Computed values

Experimentally, CsCu5S3 (Pmma) has a volume of 18.95 Å³/atom (diffraction).
Q: What does r²SCAN give for CsCu5S3 (Pmma)?
A: The volume is 19 Å³/atom.

When CdSO4 (Pmn21) is measured, the volume is 12.12 Å³/atom (diffraction).
Task: estimate the r²SCAN result for cubic anhydrous cadmium sulfate (CdSO4) (F-43m, #216).
Answer: volume 24 Å³/atom

In experiments on DyAuGe (P63mc), the volume is 20.46 Å³/atom (diffraction).
Task: estimate the r²SCAN result for hexagonal DyAuGe (dysprosium gold germanide) (P6_3mc, #186).
Answer: volume 21 Å³/atom

Task: estimate the HSE06+D3 result for orthorhombic GaInTeS2 (Cmc2_1, #36).
Answer: volume 24 Å³/atom

Task: estimate the r²SCAN result for monoclinic Cu2GaS3 (copper gallium sulfide) (Cc, #9).
Answer: volume 18 Å³/atom

Task: estimate the r²SCAN result for K3PO4 (Pnma).
Answer: volume 17 Å³/atom

Q: What does r²SCAN+U give for rhombohedral RbCrF6 (rubidium chromium fluoride) (R-3, #148)?
A: The volume is 15 Å³/atom.

Task: estimate the GGA-PBEsol result for tetragonal ScNi2Si3 (scandium nickel silicide) (I4/mmm, #139).
Answer: volume 14 Å³/atom